* sulvanite Cu3NbS4 (space group P-43m): DFT (PBEsol) cell volume per atom 20.0 Å3/atom; vs lab value: volume 20.80 Å³/atom (294 K, diffraction)
* tetragonal Pb2SnTiO6 (space group P4mm): HSE06 hybrid DFT theoretical minimum direct band gap 3.483 eV
* rhombohedral NiHfO3 (space group R-3): DFT (PBE) cell volume per atom 11.4 Å3/atom
* trigonal TiSnS2Se2 (space group P3m1): B3LYP (remark: doubtful: the step to a band edge, which was taken from another method's bands, may not hold here) theoretical minimum direct band gap 1.298 eV